Calculated properties

Within r2SCAN, La2MgRuO6 (R-3) is found to have a stiffness coefficient c11 of 284 GPa, a stiffness coefficient c12 of 125 GPa, a stiffness coefficient c13 of 108 GPa, a stiffness coefficient c33 of 255 GPa, a stiffness coefficient c44 of 65.5 GPa and a stiffness coefficient c14 of 1.1 GPa.

Y2Ni4AgGe3 (P-4m2) was studied in r2SCAN, where its stiffness coefficient c11 equals 188 GPa, its stiffness coefficient c12 equals 77.5 GPa, its stiffness coefficient c13 equals 121 GPa, its stiffness coefficient c33 equals 165 GPa, its stiffness coefficient c44 equals 42.9 GPa and its stiffness coefficient c66 equals 29.6 GPa.

Sr6RhPd (C2/m) was studied in r2SCAN+rVV10, where its stiffness coefficient c44 equals 9.2 GPa, its stiffness coefficient c55 equals 15.1 GPa, its stiffness coefficient c66 equals 9.3 GPa, its stiffness coefficient c15 equals -4.2 GPa, its stiffness coefficient c25 equals 1.0 GPa and its stiffness coefficient c35 equals -2.0 GPa.

TiMoAs2 (Pmc21) was studied in r2SCAN, where its stiffness coefficient c44 equals 129 GPa, its stiffness coefficient c55 equals 137 GPa and its stiffness coefficient c66 equals 72.9 GPa.

Ni3Zn2Sn2 (R3m) was studied in r2SCAN, where its stiffness coefficient c11 equals 195 GPa, its stiffness coefficient c12 equals 120 GPa, its stiffness coefficient c13 equals 82.8 GPa, its stiffness coefficient c33 equals 217 GPa, its stiffness coefficient c44 equals 37.3 GPa and its stiffness coefficient c14 equals -24.9 GPa.

Within r2SCAN, Ba2CaB18 (P4/mmm) is found to have a stiffness coefficient c11 of 414 GPa, a stiffness coefficient c12 of 20.5 GPa, a stiffness coefficient c13 of 21.1 GPa, a stiffness coefficient c33 of 411 GPa, a stiffness coefficient c44 of 81.3 GPa and a stiffness coefficient c66 of 94.6 GPa.

Within r2SCAN, NiPtBi2 (P-3m1) is found to have a stiffness coefficient c11 of 148 GPa, a stiffness coefficient c12 of 85.0 GPa, a stiffness coefficient c13 of 84.6 GPa, a stiffness coefficient c33 of 176 GPa, a stiffness coefficient c44 of 41.7 GPa and a stiffness coefficient c14 of 9.7 GPa.

zircon-type TbVO4 was studied in r2SCAN, where its stiffness coefficient c11 equals 260 GPa, its stiffness coefficient c12 equals 48.9 GPa, its stiffness coefficient c13 equals 89.2 GPa, its stiffness coefficient c33 equals 328 GPa, its stiffness coefficient c44 equals 48.8 GPa and its stiffness coefficient c66 equals 16.8 GPa. Experimentally, it has a C11 of 240 GPa, a C12 of 55 GPa and a C66 of 13.1 GPa.